crystal; symmetry; system; observed; method; remark; result
InGaS2; P-6m2; -; -; PBEsol+D3(BJ); -; me* 0.15 m_0
C15 Mo2Zr; -; -; volume 18.20 Å³/atom (diffraction); PET-OMat-S (machine-learned potential); -; V/N 18 Å³ per atom
Mg3ZnO4; R-3m; -; -; SevenNet-l3i5+D3(BJ) (machine-learned potential); -; formation enthalpy -2.5 eV atom⁻¹
KHS; P21/m; -; KHS (R-3m): formation enthalpy -64.5 kcal/mol; PBEsol+D3; -; formation enthalpy -1.0 eV atom⁻¹
trigonal PbSi5; P3m1; -; -; GGA-PBE; -; formation enthalpy 0.2 eV atom⁻¹
hexagonal LiPt; P-6m2; -; volume 13.62 Å³/atom (diffraction); WC; -; V/N 14 Å³ per atom
trigonal CuIr; P-3m1; -; -; MACE-MPA-0 (machine-learned potential); -; "Hill-averaged shear modulus GH 92.02 GPa; VRH-averaged elastic modulus E 243.6 GPa; second-order elastic constant C11 426.6 GPa; second-order elastic constant C12 195.1 GPa; second-order elastic constant C13 140.8 GPa; second-order elastic constant C33 310.9 GPa"
trigonal HfPtTe6V; P3m1; (0001) biaxial strain, ε = +1.5%; -; PBE+D3(BJ); -; ε⊥ (normal to the (0001) plane) -1.201 %
triclinic Al2Fe4Mg3; P-1; -; -; GGA-PBE; -; maximum site-projected spin moment 2.140 μB
monoclinic CoPtSi2; Pm; -; -; PET-OMat-S (machine-learned potential); -; formation enthalpy -0.6 eV atom⁻¹
monoclinic Ge2Si2TiW; C2; -; -; revPBE; -; N(E) within ~0.2 eV of EF 0.404 states/eV per atom
wurtzite SZn; P63mc; starting from the wurtzite structure; -; DFT-LDA; doubtful: it includes the strain energy of another functional's geometry; energy relative to the Cm phase 1.93 meV/atom